Simulation summary

formula, symmetry, case, functional, result, experiment
Ge₂ON₂, Imm2, -, r2SCAN+rVV10, volume 14 Å³ per atom, Ge2ON2 (Cmc21): volume = 13.68 Å³/atom (diffraction)
Ti₂CdO₅, Cmcm, -, r2SCAN meta-GGA, volume 12 Å³ per atom, -
ThCu₄Bi₂O₄S₄, I4/mmm, (001) surface plane, r2SCAN+rVV10, surface energy 0.2 J/m², -
CsSbTe₂, R3m, -, r2SCAN+rVV10, bulk modulus 29 GPa, -
PdCs₆I₄, R-3c, neutral point defect V(I), r2SCAN+rVV10, change of the net moment by a vacancy 1 μB, -
cubic magnesium fluorozirconate, -, -, r2SCAN meta-GGA, volume 16 Å³ per atom, -
HfPdO₄, P2/c, -, r2SCAN meta-GGA, magnetic moment 0.0 μB per atom, -
Pt4Cu5, I4/mmm, -, r2SCAN meta-GGA, shear modulus 64 GPa; Young's modulus 175 GPa, -
MgCuTeSe₃O₁₀, P-1, -, r2SCAN+U+rVV10, exfoliation energy 28.9 meV/Å²; exfoliation energy without the dispersion term 12.6 meV/Å², -
Nb₅Ga₂N₄, P-6m2, -, r2SCAN meta-GGA, volume 13 Å³ per atom, -
Sc4V6C9, Cm, compare: mixture, GGA-PBEsol, volume in PBEsol 10.35 Å³ per atom; formation energy in PBEsol -0.543 eV per atom, -
BaSrTi2O6, C2/c, -, HSE06 hybrid DFT, magnetic moment 0.0 μB per atom, -